- tetragonal Zr2SrBaO6 in I-42m, No. 121: vdW-DF3-opt1 computed E_gap 3.56 eV
- monoclinic Sb2OSe2 in C2/m, No. 12: r2SCAN+D4 computed E_gap 1.08 eV
- trigonal IrSF in P3m1, No. 156, at 4 GPa: GW (G0W0@r2SCAN) computed E_gap 2.19 eV
- rhombohedral NbSe2H in R3m, No. 160, same cell size and shape as NbS2H: DSH computed E_gap 1.45 eV
- orthorhombic Bi2NbTaO10 in Amm2, No. 38: LDA computed E_gap 1.51 eV
- Ti4Ir in I4/m: HSE06 computed E_gap 0.00 eV
- triclinic Zr2TiSe3S3 in P1, No. 1: optB88-vdW computed E_gap 0.25 eV
- Cd3SeTe2 in Immm: r2SCAN computed E_gap 0.00 eV
- tetragonal ScLaP in I4/mmm, No. 139: M06-SX computed E_gap 0.00 eV
- Li2RaSnSe4 in I-42m: RS-DDH computed E_gap 3.06 eV
- tetragonal Sn3Si5 in I-42m, No. 121: vdW-DF3-opt2 computed E_gap 0.52 eV
- tetragonal Pt2LaGe2 in I4/mmm, No. 139, same cell size and shape as LaNi2Ge2: optB88-vdW computed E_gap 0.00 eV [measured: unstrained Pt2LaGe2 (P21/c): band gap = 0 eV (a metal, no gap)]
- rhombohedral BSe (boron monoselenide) in R-3m, No. 166: GW (G0W0@r2SCAN) (remark: doubtful: the cell may not be fully relaxed) computed E_gap 2.85 eV
- tetradymite-type Bi2Te2Se in R-3m, +3% uniaxial strain along [1-100], other dimensions held: HSE06+D3(BJ) computed E_gap 0.31 eV [measured: unstrained Bi2Te2Se (kawazulite, rhombohedral tetradymite-type, R-3m): band gap = 0.3 eV (single crystal, 295 K, infrared reflectance with Kramers-Kronig analysis)]
- monoclinic TiZrS6 in Pm, No. 6: PBEsol+DMFT computed E_gap 0.73 eV
- tetragonal Ga3Y6Mg2Si in I4mm, No. 107, -2.4% isotropic strain within the (001) plane: SCAN computed E_gap 0.00 eV